DFT results

Q: What does r2SCAN meta-GGA give for tetragonal ScPd₇Ga₂ (space group I4/mmm, No. 139)?
A: The V/N is 16 Å³/atom.

Task: estimate the r2SCAN meta-GGA result for tetragonal Sr₂RhPd₃Sn₄ (space group P4̄m2, No. 115).
Answer: V/N 23 Å³/atom

Experimentally, UAl3 (Pm-3m) has a volume of 19.23 Å³/atom (diffraction).
Task: estimate the r2SCAN meta-GGA result for UAl3 (space group Pm-3m).
Answer: V/N 20 Å³/atom

Task: estimate the r2SCAN meta-GGA result for trigonal Hf₆N (space group P3̄1c, No. 163).
Answer: V/N 20 Å³/atom

Q: What does r2SCAN+rVV10 give for triclinic AlP₃N₃HBr₄Cl₆ (space group P1̄, No. 2)?
A: The V/N is 24 Å³/atom.

Q: What does r2SCAN meta-GGA give for monoclinic Ir₂Sn₃ (space group C2/c, No. 15)?
A: The V/N is 22 Å³/atom.

Task: estimate the r2SCAN+rVV10 result for triclinic C₂₀H₂₀Cl₂MnN₄O₂ (space group P1̄, No. 2).
Answer: V/N 10 Å³/atom

When CdV2O6 (C2/m) is measured, the volume is 12.01 Å³/atom (diffraction).
Q: What does r2SCAN meta-GGA give for monoclinic cadmium metavanadate (CdV₂O₆) (space group C2/m, No. 12)?
A: The V/N is 14 Å³/atom.

Q: What does r2SCAN meta-GGA give for orthorhombic SrCaHf₂O₆ (space group Imm2, No. 44)?
A: The V/N is 13 Å³/atom.

Q: What does r2SCAN meta-GGA give for ScCoZn2 (space group Cmcm)?
A: The V/N is 15 Å³/atom.

Q: What does r2SCAN meta-GGA give for triclinic Pd₁₃Zn₂ (space group P1̄, No. 2)?
A: The V/N is 15 Å³/atom.

Q: What does r2SCAN+rVV10 give for monoclinic KUSe₂Cl (space group P2₁/m, No. 11)?
A: The V/N is 31 Å³/atom.

Q: What does r2SCAN meta-GGA give for rhombohedral Mn₄TiS₈ (space group R3̄m, No. 166)?
A: The V/N is 19 Å³/atom.

Task: estimate the r2SCAN meta-GGA result for monoclinic La₃Ni₄In₂ (space group C2/m, No. 12).
Answer: V/N 21 Å³/atom

Task: estimate the r2SCAN+U result for orthorhombic NiRhO₂ (space group Pmmm, No. 47).
Answer: V/N 11 Å³/atom

Task: estimate the r2SCAN meta-GGA result for orthorhombic Co₃Si (space group Pmmn, No. 59).
Answer: V/N 11 Å³/atom

Q: What does r2SCAN meta-GGA give for triclinic BiZnO₃ (space group P1̄, No. 2)?
A: The V/N is 12 Å³/atom.

Task: estimate the r2SCAN meta-GGA result for rhombohedral Ca₄Pt₃ (space group R3̄m, No. 166).
Answer: V/N 24 Å³/atom

Task: estimate the r2SCAN meta-GGA result for orthorhombic Ir₅PdAl₆ (space group Cmmm, No. 65).
Answer: V/N 14 Å³/atom

Task: estimate the r2SCAN meta-GGA result for Ra2La2Cu2Ti2O11 (space group P4/mmm).
Answer: V/N 13 Å³/atom

Task: estimate the r2SCAN meta-GGA result for tetragonal MnRhIr₂ (space group P4/mmm, No. 123).
Answer: V/N 14 Å³/atom

Task: estimate the r2SCAN meta-GGA result for tetragonal TiNi₄Zn₅ (space group P4/mmm, No. 123).
Answer: V/N 12 Å³/atom

Task: estimate the r2SCAN meta-GGA result for cubic TiVRhAl (space group F4̄3m, No. 216).
Answer: V/N 15 Å³/atom

Q: What does r2SCAN meta-GGA give for orthorhombic Sr₅Pt₄ (space group Pnma, No. 62)?
A: The V/N is 28 Å³/atom.